Computed values

Co2PdSi2 (space group P4/mbm)
functional: HSE06
calculated band gap: 0.0 eV

Ti3IrCu2Al3 (space group P-62m), at 12 GPa
functional: r2SCAN-L
density of states within about 0.2 eV of the Fermi level: 0.757 states/eV per atom

Hf4CO (space group Imma)
functional: PBEsol
energy of formation: -1.2 eV/atom

La$_4$SbAs$_2$Te (space group P2/m)
functional: r²SCAN
density of states within about 0.2 eV of the Fermi level: 0.313 states/eV per atom
shear modulus (Hill average): 37.18 GPa
Young's modulus (Hill average): 93.26 GPa
Poisson's ratio (Hill average): 0.254
longitudinal speed of sound in a polycrystal: 4.278 km/s
transverse speed of sound in a polycrystal: 2.455 km/s

monoclinic MgWO$_4$, under biaxial strain of -0.5% in the (001) plane
functional: GW (G₀W₀@r2SCAN)
calculated smallest direct gap: 5.453 eV
lab value: unstrained MgWO4 (wolframite, monoclinic, P2/c): band gap 4.06 eV

ZrSeS$_4$ (space group P2/m)
functional: r2SCAN+D3(BJ)
bulk modulus: 37 GPa

NbNi$_2$ (space group P6$_3$/mmc), under biaxial strain of -1% in the (0001) plane
functional: PBEsol
volume: 12 Å³/atom

ordered Hg$_{0.2}$Zn$_{0.8}$Te (space group R3m), -1% [0001] uniaxial strain
functional: HSE06
calculated band gap: 1.3 eV

CoPd$_3$ (space group R$\bar{3}$m), pressure: 5 GPa
functional: OFR2
density of states within about 0.2 eV of the Fermi level: 0.981 states/eV per atom
mean Fermi velocity: 3.786 10⁵ m/s
spin polarisation near the Fermi level: -45.47 %
largest spin moment on one atom: 2.039 μB
lab value: CoPd3 (phase not stated) at ambient pressure: ordered moment 1.92 μB (for Co, neutron diffraction)

CrMn$_2$Al$_5$ (space group I4/mmm)
functional: HSE06
calculated band gap: 0.0 eV

Cu5Al4 (space group I4/mmm), -3% uniaxial strain along [100]
functional: rSCAN
density of states within about 0.2 eV of the Fermi level: 0.284 states/eV per atom

FeCu$_2$ (space group P2$_1$/m)
functional: r²SCAN
remark: not the ground state; doubtful: it includes the strain energy of another functional's geometry
energy of formation: 0.2 eV/atom

Y$_2$CuAgO$_4$ (space group P$\bar{6}$m2)
functional: HSE06
calculated band gap: 3.4 eV

Mn5Ru (space group Amm2)
functional: v2-sregTM
density of states within about 0.2 eV of the Fermi level: 1.251 states/eV per atom

Cu2HgSnS4 (space group Ama2)
functional: PET-OMat-S (machine-learned potential)
energy relative to the I-42m order: 58.09 meV/atom

SrPd$_2$Pb$_2$ (space group P4/nmm)
functional: HISS
calculated band gap: 0.0 eV

G-phase MnAl$_{12}$, +1.5% [111] uniaxial strain
functional: PBEsol
volume: 16 Å³/atom

TiNbMo$_5$ (space group Fmm2)
functional: r2SCAN+SOC
density of states within about 0.2 eV of the Fermi level: 0.762 states/eV per atom

LuNi$_2$ Laves phase (space group Fd$\bar{3}$m)
functional: PBEsol
remark: doubtful
density: 11.49 g/cm³
mean distance to the nearest neighbour: 2.604 Å
lattice constant a: 6.965 Å
mean distance from the Lu site to its 16 nearest neighbours: 2.920 Å
lab value: a = 7.085 Å (C15 Cu2Mg type)

PtCu$_3$Al$_6$ (space group P3m1), under biaxial strain of +2.4% in the (0001) plane
functional: EAM (force field)
volume: 16 Å³/atom

Tl$_2$CuCl$_2$Br$_2$ (space group I4/mmm)
functional: vdW-DF-cx
density of states within about 0.2 eV of the Fermi level: 0.500 states/eV per atom

V$_3$Rh$_2$Pt (space group P4/mmm)
functional: r²SCAN
density of states within about 0.2 eV of the Fermi level: 0.966 states/eV per atom
shear modulus (Hill average): 115.7 GPa
Young's modulus (Hill average): 301.6 GPa
elastic constant C11: 481.2 GPa
elastic constant C12: 113.9 GPa
elastic constant C13: 174.3 GPa

Ni4AgSn2Sb (space group I4/mmm), on the lattice of Ni4InSn2Sb
functional: r²SCAN
mean distance to the nearest neighbour: 2.588 Å
mean distance from the Ag site to its 6 nearest neighbours: 2.625 Å

MgAuSb (space group F-43m)
functional: PBEsol
lowest optical phonon at the zone centre (negative if imaginary): 124.1 cm⁻¹